First-principles data

crystal, symmetry, case, theory, remark, result, observed
tetragonal K3NiO2, P42/mnm, -, DFT-PBEsol, -, formation energy -1.03 eV per atom, -
hexagonal Fe3Sn, P63/mmc, magnetic moments in a 120° arrangement, DFT-PBEsol, -, density of states within about 0.2 eV of the Fermi level 1.639 states/eV per atom; largest spin moment on one atom 1.835 μB; energy relative to the parallel start 245.9 meV per Fe atom, "Fe3Sn (P63/mmc): ordered moment 2.27 μB (single crystal, for Fe, 2 K, SQUID saturation magnetisation per Fe)"
hexagonal Cs2AgCuTe2, P-6m2, -, DFT-PBEsol, -, lowest optical phonon at the zone centre (negative if imaginary) 35.76 cm⁻¹, -
monoclinic V2InO6, C2/m, -, DFT-r2SCAN, -, net magnetic moment 0.11 μB per atom, -
rhombohedral In7N2P2Sb3, R3m, -, PET-OMat-S (machine-learned potential), without LO-TO splitting, highest zone-center phonon frequency 476 cm⁻¹, -
Pd2Co3Ni2, R3m, -3% biaxial strain in the (11-20) plane, MACE-MPA-0 (machine-learned potential), -, "energy relative to the unstrained cell 26.09 meV/atom; mean in-plane stress, positive in tension -11.44 GPa", -
tetragonal TaW4Cr4, I4/mmm, -1% (001) biaxial strain, r2SCAN+SOC, -, density of states within about 0.2 eV of the Fermi level 0.487 states/eV per atom, -
orthorhombic Mg4Pd3Cu, Cmmm, -, DFT-r2SCAN, -, density 6.378 g/cm³; mean distance to the nearest neighbour 2.724 Å; lattice constant a 6.242 Å; lattice constant b 12.56 Å; lattice constant c 6.374 Å, -
rhombohedral In4Al3NAs6, R3m, -, DFT-r2SCAN, -, volume 24.1 Å³ per atom, -
Ti6NbAl5, P2/m, at 4 GPa, EV93, -, computed band gap 0.00 eV, -
triclinic HfTi2Si3, P-1, -, DFT-HSE06, -, computed band gap 0.00 eV, -
cubic CrCu3, Pm-3m, -, DFT-PBEsol, not the ground state; without LO-TO splitting, highest zone-center phonon frequency 265 cm⁻¹, -
trigonal HfV8Mo2W, P3m1, pressurized to 2.5 GPa, DFT-r2SCAN, -, density of states within about 0.4 eV of the Fermi level 0.696 states/eV per atom, -
tetragonal Sc2ZnSb4, P-4m2, -, DFT-r2SCAN, -, density 6.257 g/cm³; mean distance to the nearest neighbour 2.860 Å; lattice constant a 4.177 Å; lattice constant c 9.771 Å; mean distance from the Sc site to its 10 nearest neighbours 3.151 Å, -
tetragonal CuAg4Zn4, I4/mmm, constrained to the AuAg4Zn4 lattice, DFT-r2SCAN, -, mean distance to the nearest neighbour 2.712 Å; mean distance from the Cu site to its 12 nearest neighbours 2.746 Å, -
tetragonal HfTaNb2Ni4Si8, I4mm, antiferromagnetic order between adjacent (101) planes, HSEsol, -, density of states within about 0.4 eV of the Fermi level 0.283 states/eV per atom; spin polarisation near the Fermi level -7.94 %; largest spin moment on one atom 0.512 μB, -
rhombohedral V2WMn2, R-3m, -, DFT-PBEsol, -, formation energy -0.08 eV per atom, -
rhombohedral S, R-3, -0.75% (11-20) biaxial strain, r2SCAN+D3(BJ), -, "median energy of the optical transitions 5.953 eV; energy relative to the unstrained cell 0.346 meV/atom; mean in-plane stress, positive in tension -0.218 GPa", -
tetragonal CuIn3Sb2Te2, P-4m2, -, DFT (LDA), doubtful: it includes the strain energy of another functional's geometry, formation energy -0.12 eV per atom, -
orthorhombic ordered Cs1.5Na0.5PdH2, Amm2, -, HSE12, -, computed band gap 1.11 eV, -
tetragonal AuZn5, P4/mmm, -, DFT-r2SCAN, -, formation energy -0.02 eV per atom, -
Ta2Ni3PdAu2, I212121, -, DFT-r2SCAN, -, density 15.11 g/cm³; mean distance to the nearest neighbour 2.612 Å; lattice constant a 5.537 Å; lattice constant b 7.265 Å; lattice constant c 11.35 Å, -
cubic K3MoTe4, I-43m, -, DFT-r2SCAN, -, volume 38.4 Å³ per atom, -
MgSnCl6, P312, -, DFT-PBEsol, -, mean electron effective mass 0.36 electron masses, -